CaWO4 in C2/c
functional: HLE16
calculated largest gap near E_F: 3.883 eV
calculated E_LUMO − E_HOMO: 3.883 eV

Ta4NbWP6 in Imm2
functional: HSE06
N(E) within ~0.4 eV of E_F: 0.186 states/eV per atom

Cd3Hg2S2Te3 in Cm
functional: Stillinger-Weber (force field)
mean atomic volume: 30.0 Å³ per atom

Sr2SnO4 in P42/ncm, Rh substituting for Sr, 1 in 8
functional: HSE06
calculated largest gap near E_F: 2.331 eV
calculated E_LUMO − E_HOMO: 2.331 eV
net spin magnetic moment per cell: 1 μ_B
experimental value: undoped Sr2SnO4 (Cmce): optical gap = 4.6 eV (roughly, at an unstated temperature, by optical absorption)

MgTa3B8 in P6/mmm, neutral V_B (site 2 of 2), supercell size: 48 atoms, reference: pure elements
functional: PET-OMat-S (machine-learned potential)
defect formation energy: 0.55 eV

SrGeF in R-3m, (11-20) facet, film 8.1 angstroms in thickness
functional: r2SCAN
mean NN distance: 2.455 Å
height difference between the highest and lowest nuclei in the film: 6.582 Å
minimum nearest-neighbour distance: 2.432 Å

SrRh2 in P63/mmc, (10-10) facet, film 9.3 angstroms in thickness
functional: PBEsol
N(E) within ~0.2 eV of E_F: 1.099 states/eV per atom

Sr8RhAu2 in C2/m, (010) surface, 9.6 Å film
functional: PBEsol
vacuum work function: 2.48 eV

RhPtGe in F-43m, neutral Rh_Ge, supercell size: 24 atoms, reference: pure elements
functional: LDA
remark: doubtful: it includes the strain energy of another functional's geometry
defect formation energy: 3.64 eV

In2Ga3Al3P8 in Pm, Ti_Al (site 2 of 3), 1/6 substitution
functional: r²SCAN+rVV10
calculated largest gap near E_F: 0.569 eV
calculated E_LUMO − E_HOMO: 0.181 eV

SrVSi2O7 in P21/m
functional: r²SCAN+rVV10
maximum site-projected spin moment: 0.781 μ_B

Sn7Si5 in Pm, neutral Sn_Si (site 4 of 5), simulation box of 24 atoms
functional: HSE12s
calculated largest gap near E_F: 0.519 eV
calculated E_LUMO − E_HOMO: 0.519 eV

TaNb11, (001)-cut slab, approximately 15 Å thick
functional: vdW-DF3-opt1
vacuum work function: 3.82 eV

LaPt2Ga in P63/mmc
functional: PET-OMAD-S (machine-learned potential)
elastic stiffness constant C44: 19.30 GPa
Poisson's ratio ν_H in the Hill approximation: 0.383
polycrystalline P-wave velocity: 3.362 km s⁻¹
S-wave velocity of the polycrystalline material: 1.464 km s⁻¹
Debye temperature Θ_D from the average sound velocity: 179.9 K

Sc6IrO12 in R-3, neutral H_i, simulation box of 38 atoms
functional: r2SCAN
net spin magnetic moment per cell: 5 μ_B
maximum site-projected spin moment: 1.313 μ_B

ScZr3Cu4 in P4/mmm, (110) facet, film 4.5 angstroms in thickness
functional: r2SCAN
vacuum work function: 3.39 eV

hexagonal GST147 in P-3m1, Ta_Sb (site 2 of 2), 1/12 substitution
functional: r²SCAN+rVV10
net spin magnetic moment per cell: 2 μ_B
maximum site-projected spin moment: 1.224 μ_B

Co2AsTe2, Sn_As in a sheet, 1/7 substitution
functional: HSE06
remark: doubtful: it includes the strain energy of another functional's geometry
ΔE_sub: 0.98 eV

VCoPt2 in P4/mmm
functional: PBEsol
cell parameter a: 3.758 Å
unit-cell edge length c: 3.722 Å

Nb4CuGaC2 in P-6m2
functional: r2SCAN
remark: doubtful: it includes the strain energy of another functional's geometry
enthalpy of formation: -0.48 eV atom⁻¹

Ru2Cu7Al3 in P3m1, Zn_Cu (next to 4 Al and 10 Cu), dopant: Zn, 3.57%
functional: BEEF-vdW
N(E) within ~0.4 eV of E_F: 0.524 states/eV per atom

BaSr4Ca in P4/mmm
functional: PBEsol
enthalpy of formation: 0.01 eV atom⁻¹

MgScGa in P31m
functional: LDA
N(E) within ~0.4 eV of E_F: 0.471 states/eV per atom

Sc9Al3O2 in P-3m1, Zn_Al (site 1 of 2), 1/6 substitution
functional: r2SCAN
cell parameter a: 6.212 Å
unit-cell edge length c: 7.616 Å
average distance from the impurity site to the 12 nearest atoms: 3.102 Å
ΔV_atom/V_atom: -0.388 %

La2Pd4Zn3Hg in C222
functional: r2SCAN
mean atomic volume: 20.1 Å³ per atom

D03 WTa3
functional: r2SCAN
remark: doubtful
reflectivity at 589 nm: 45.53 %

L12 CoPt3
functional: optB88-vdW
calculated band gap: 0.00 eV

Ca5Ag4Zn in P4/mmm, (101) surface, 7.2 Å film
functional: PET-OMat-S (machine-learned potential)
E_surf: 0.61 J/m2

InGaSSe in Pmn21
functional: PBEsol
cell parameter a: 3.884 Å
cell parameter along the b axis: 4.525 Å
unit-cell edge length c: 10.34 Å
ρ: 5.404 g/cm³
mean NN distance: 2.423 Å
minimum nearest-neighbour distance: 2.317 Å

BaSr2RhO5 in Immm
functional: HSEsol
total magnetic moment per atom: 0.11 μB per atom

Si2CGe in Cm
functional: LDA
N(E) within ~0.4 eV of E_F: 0.165 states/eV per atom

monoclinic barium bismuth oxide in C2/m
functional: PBEsol0
calculated largest gap near E_F: 1.659 eV
calculated E_LUMO − E_HOMO: 1.659 eV